orthorhombic Si₆Ta₂V [C222, orthorhombic], -3% biaxial strain in the (001) plane; GGA-PBE; calculated band gap 0.0 eV
hexagonal BaIn₂PSb [P6₃mc, hexagonal]; HSE06+D3(BJ) (remark: doubtful: the step to a band edge, which was taken from another method's bands, may not hold here); calculated band gap 0.3 eV
rhombohedral CdFe₄NiO₈ [R3m, rhombohedral], on the lattice of MgNiFe4O8; HSE (remark: doubtful); calculated band gap 2.3 eV
tetragonal CaO₆PbTi₂ [P4/mmm, tetragonal], at 4.5 GPa; r2SCAN+rVV10; calculated band gap 2.4 eV
zinc-blende GaAs [F-43m]; GW (G0W0@PBE); calculated band gap 0.6 eV [experimental value: band gap 1.42 eV (zincblende, 300 K, spectroscopic ellipsometry)]
monoclinic Ni₃Pd₃Rb₄S₈ [C2, monoclinic], +2% biaxial strain in the (001) plane, other dimensions held; HSE; calculated band gap 2.4 eV
orthorhombic AlGaInN₃ [Imm2, orthorhombic]; HSE06@PBE; calculated band gap 2.3 eV
cubic Cl₆SbTl₃ [Fm-3m, cubic], at 1.5 GPa; GGA-PBE; calculated band gap 1.0 eV
orthorhombic PtRuSr [Imma, orthorhombic]; GGA-PBE; calculated band gap 0.0 eV
hexagonal SeTeW [P-6m2, hexagonal], +3% biaxial strain in the (0001) plane; rev-vdW-DF2 (remark: doubtful); calculated band gap 0.0 eV
alpha-Ga₂O₃; PBE0@PBE; calculated band gap 5.1 eV [experimental value: band gap 5.1 eV (α, corundum)]
tetragonal AuInSn₂ [P4mm, tetragonal], +1.5% biaxial strain in the (001) plane; GGA-PBE; calculated band gap 0.0 eV
monoclinic NbO₅Ta [Pm, monoclinic], at 12 GPa; GGA-PBE; calculated band gap 2.5 eV
rhombohedral ordered Sn₀.₂₅Ge₀.₇₅Te [R-3m, rhombohedral]; GGA-PBEsol (remark: doubtful: the gap is so narrow that the bands may be crossed or inverted); calculated band gap 0.1 eV
matlockite-type ClLaO, +1.5% biaxial strain in the (100) plane; PBEsol+D3(BJ); calculated band gap 4.1 eV
tetragonal Se₄Ta [P4/mcc, tetragonal]; revPBE; calculated band gap 0.0 eV
rhombohedral GaInS₃ [R3c, rhombohedral]; HSE06@PBE (remark: doubtful: the step to a band edge, which was taken from another method's bands, may not hold here); calculated band gap 0.9 eV [experimental value: GaInS3 (P61): band gap 2.73 eV (imaging spectroscopic ellipsometry)]
tetragonal HfPd₂ [I4/mmm, tetragonal], +2.4% biaxial strain in the (001) plane, other dimensions held; GGA-PBE; calculated band gap 0.0 eV
orthorhombic NbP₃Ta₂ [Amm2, orthorhombic]; GGA-PBE; calculated band gap 0.0 eV
tetragonal ordered CuMnAs₀.₅P₀.₅ [P4mm, tetragonal]; GGA-PBEsol (remark: not the ground state); calculated band gap 0.0 eV
Nb₂S₈TaV, freestanding sheet; GGA-PBE; calculated band gap 0.0 eV
orthorhombic LuO₇ScZr₂ [Imma, orthorhombic]; r2SCAN0; calculated band gap 4.6 eV
1T-Se₂Ta [P-3m1, trigonal]; rVV10; calculated band gap 0.0 eV [experimental value: Se2Ta (2H, P63/mmc): band gap 0 eV (a metal, no gap)]
CO2 [P6222], at 3 GPa; GW (G0W0@PBE); calculated band gap 9.4 eV
rhombohedral AlGaO₃ [R3c, rhombohedral], +0.5% biaxial strain in the (0001) plane; HSE06@PBE; calculated band gap 5.9 eV [experimental value: AlGaO3 (alloy, R-3c): band gap 6.45 eV (film, XPS energy-loss onset)]
monoclinic HfPtSe₄ [C2/m, monoclinic]; HSE; calculated band gap 0.6 eV
SnPtS4 [P2/m], -0.5% biaxial strain in the (100) plane; PBE0@PBE; calculated band gap 2.0 eV
orthorhombic O₈Ti₃V [Cmmm, orthorhombic], -2.4% biaxial strain in the (100) plane; GGA-PBEsol; calculated band gap 0.0 eV
Ag2InGaSe4 [I-4], -2.4% biaxial strain in the (110) plane; GGA-PBEsol (remark: doubtful: the gap is so narrow that the bands may be crossed or inverted); calculated band gap 0.1 eV [experimental value: unstrained AgGa0.5In0.5Se2 (alloy, I-42d): band gap 1.4 eV (optical transmission edge)]
monoclinic ordered GaP₀.₅As₀.₅ [Cm, monoclinic], -1.5% uniaxial strain along [100]; HSE06@PBE; calculated band gap 1.6 eV [experimental value: unstrained GaP0.5As0.5 (alloy, F-43m): band gap 2.0 eV (300 K)]
B1 OZn, +1.6% biaxial strain in the (001) plane, other dimensions held; GW (G0W0@LDA); calculated band gap 2.4 eV [experimental value: unstrained OZn (phase not stated): band gap 3.2 eV (near room temperature)]
trigonal GaN₃ScY [P3m1, trigonal], -3.6% biaxial strain in the (0001) plane, other dimensions held; HSE; calculated band gap 1.7 eV